Calculated properties

Hf2VS3Se3 (P3m1, no. 156) by vdW-DF-cx (remark: doubtful) -> near-Fermi-level density of states (DOS, window half-width ≈ 0.2 eV) 0.222 states/eV per atom, spin polarization near EF 72.98 %
PbInLi2 (Fm-3m, no. 225), ε_biax = +3% in the (001) plane, all other strains zero by DFT-PBE (remark: doubtful: the k-mesh, or the interpolation on it, may be too coarse) -> near-Fermi-level density of states (DOS, window half-width ≈ 0.2 eV) 0.400 states/eV per atom, mean Fermi speed 10.43 10⁵ m/s
L12 TiPd3 (Pm-3m) by PET-OMat-S (machine-learned potential) -> atomic volume 15.1 Å³ per atom; vs measured: volume = 13.94 Å³/atom (diffraction)
Co2MnGe (Fm-3m, no. 225) by LAK -> magnetic moment 1.28 μB per atom; vs measured: saturation moment per atom = 1.278 μB (saturation magnetisation)
ordered MoS1.5Se0.5, 2D sheet by Stillinger-Weber (force field) -> mean in-plane stiffness (2D Young's modulus) 96.74 N/m
Mn2KRb2O4 (Cmcm, no. 63) by PBE+U -> lattice parameter along the a axis 6.371 Å, b 10.34 Å, c-axis lattice parameter 11.00 Å
BaPbPI (Pmm2) by DFT-PBEsol (remark: doubtful: the gap is so narrow that the bands may be crossed or inverted) -> computed bandgap energy 0.04 eV
ordered Hf0.5Zr0.5O2 (P21/m, no. 11), ε_biax = +1.2% in the (010) plane by DFT-PBE -> atomic volume 11.6 Å³ per atom
ordered Sc0.75Al0.25N (P4/mmm, no. 123) by DFT-PBE -> formation enthalpy -1.65 eV atom⁻¹
ReNbS2Se2 (P-6m2, no. 187) by r²SCAN+D3(BJ) -> near-Fermi-level density of states (DOS, window half-width ≈ 0.2 eV) 0.571 states/eV per atom, spin polarization near EF 30.33 %, max. atomic spin moment ms 0.578 Bohr magnetons
HfSi3O8 (C2) by DFT-PBEsol (remark: doubtful) -> hole effective mass (harmonic mean over directions) 2.198 mₑ
GaCu2Sr (R-3m, no. 166), -0.5% uniaxial strain parallel to [0001] by WC -> near-Fermi-level density of states (DOS, window half-width ≈ 0.2 eV) 0.482 states/eV per atom, mean Fermi speed 6.270 10⁵ m/s